Q: What does HSE06 give for monoclinic PON (phosphoryl nitride) (#9)?
A: The theoretical band gap is 6.71 eV.

Q: What does r²SCAN+U+rVV10 give for monoclinic Ba2 F6 O1 Ti1 (#9)?
A: The abs(E_v↑ − E_v↓) is 0.00 eV and the vertical energy spacing from the valence band edge to the next band below is 0.06 eV.

Q: What does r²SCAN+U give for cubic Cu2 Mn3 O8 Zn1 (#212)?
A: The magnetic moment per atom is 0.64 Bohr magnetons per atom.

Q: What does HSEsol give for monoclinic Ag1 Al1 Cd1 Te3 (#8)?
A: The ε(0) is 9.6.

Task: estimate the Boltzmann equation in r²SCAN+rVV10 result for chalcopyrite silver gallium ditelluride.
Answer: relative coherence contribution to the lattice thermal conductivity at 300 K (BTE, r2SCAN) 6.00 %, ratio of maximum to minimum directional lattice thermal conductivity at 300 K from the Boltzmann transport equation with the r2SCAN functional 1.04, minimum over directions of the lattice thermal conductivity κ_l at 300 K from r2SCAN Boltzmann transport 1.53 W/mK, mean relative spectral width of the phonon modes at 300 K from Boltzmann transport theory at the r²SCAN level 3.30 % and r²SCAN+rVV10 κ_l,avg at T = 300 K 1.6 W/mK
When AgGaTe2 (I-42d) is measured, the thermal conductivity is 1 W/(m K) (chalcopyrite, 300 K).

Task: estimate the r²SCAN, on the structure from r²SCAN+rVV10 result for α-SnSe (Pnma).
Answer: ion-clamped dielectric constant from the r2SCAN meta-GGA 15.03
Measurements on it find an electronic permittivity of 16 (single crystal, along c, 295 K, far-infrared reflectance).

Q: What does r²SCANh give for tetragonal Ba1 O12 Sr3 Zr4 (#123)?
A: The optical permittivity ε_opt is 4.08, the lowest zone-center optical phonon frequency is -49 cm^-1 and the highest zone-centre vibrational frequency including the LO shift is 797 cm^-1.

Q: What does r²SCAN+U give for cubic Cu3 O4 Sr1 (#223)?
A: The shear modulus μ is 79 GPa and the elastic modulus is 202 GPa.

Q: What does r²SCAN give for hexagonal B4 Ta1 Tm1 (#191) (remark: 4f levels left out)?
A: The theoretical band gap is 0.00 eV.

Q: What does AMSET without the carriers' screening of phonons (r²SCAN's bands fitted to HSE06's, with spin-orbit coupling) give for hexagonal Cu1 La3 Se7 Si1 (#173)?
A: The fraction of electron scattering due to polar phonons in the pure crystal at 900 K is 97 %, the AMSET peak σS² along the most favourable axis divided by σS² along the least favourable axis at equal n-type doping and 900 K is 3.6, the AMSET-calculated best-axis power factor (PF) at 900 K, maximized over electron concentration is 8.6 μW/(cm K²), the electrical conductivity σ calculated with AMSET for 10¹⁹ cm⁻³ electron doping at 900 K is 7 S/cm and the AMSET-calculated mobility at 900 K for an electron concentration of 10¹⁹ cm⁻³ is 5 cm² V⁻¹ s⁻¹.

Task: estimate the r²SCAN result for D019 Fe3Ga (#194).
Answer: calculated density 8.07 g/cm³, energy relative to competing phases 38 meV per atom, cohesive energy 4.30 eV/atom and N(E_F) 0.49 per eV per atom

Q: What does r²SCAN+rVV10 give for monoclinic Rh1 Te2 Th3 (#12)?
A: The theoretical band gap is 0.00 eV.

Q: What does HSE06, on the structure from r²SCAN, of the electrons alone, at long wavelengths give for triclinic Li8 O6 Ta1 (#2)?
A: The optical birefringence is 0.043 and the n is 1.815.

Q: What does r²SCAN give for orthorhombic Al1 B1 Ta1 (#63)?
A: The E_form is -0.55 eV/atom.

Task: estimate the r²SCAN result for the (111) surface of NiCu3 (Pm-3m) (no spin).
Answer: WF 4.89 eV

Task: estimate the r²SCAN+rVV10 result for hexagonal Ge3 La1 V1 (#194).
Answer: average 400–700 nm optical absorption per particle volume for a small spherical nanoparticle in water 8.7 μm² per μm³

Task: estimate the r²SCAN+rVV10 result for monoclinic As2 S5 Tl4 (#8).
Answer: calculated density 6.31 g/cm³, energy relative to competing phases 38 meV per atom and cohesive energy 3.13 eV/atom

Q: What does r²SCAN+rVV10 give for the (110) surface of BaSn3S4 (P21/c)?
A: The surface formation energy is 0.38 J/m².

Task: estimate the anisotropic Eliashberg theory in r²SCAN result for Ti8CN3 (Cmmm) (spin-orbit: if heavy).
Answer: anisotropic Migdal–Eliashberg critical temperature T_c (r²SCAN, SOC-corrected where applicable) 0.0 K

Task: estimate the r²SCAN+rVV10 result for triclinic As1 Cd1 In3 Te4 (#1).
Answer: E_form -0.44 eV/atom

Q: What does HSE06 give for monoclinic Dy2 Mg1 O6 Ti1 (#14) (remark: 4f levels left out)?
A: The theoretical E_g (direct) is 5.22 eV and the theoretical E_g^SOC is 5.05 eV.

Q: What does r²SCAN+rVV10 give for the (02-21) surface of Nb3Mo3AlSn (R3)?
A: The surface formation energy is 2.79 J/m².

Task: estimate the r²SCAN result for hexagonal Al12 Ba1 O19 (#186).
Answer: magnetic moment per atom 0.00 Bohr magnetons per atom

Task: estimate the r²SCAN+U result for rhombohedral La2 Ni1 O6 Ti1 (#148).
Answer: E_form -3.24 eV/atom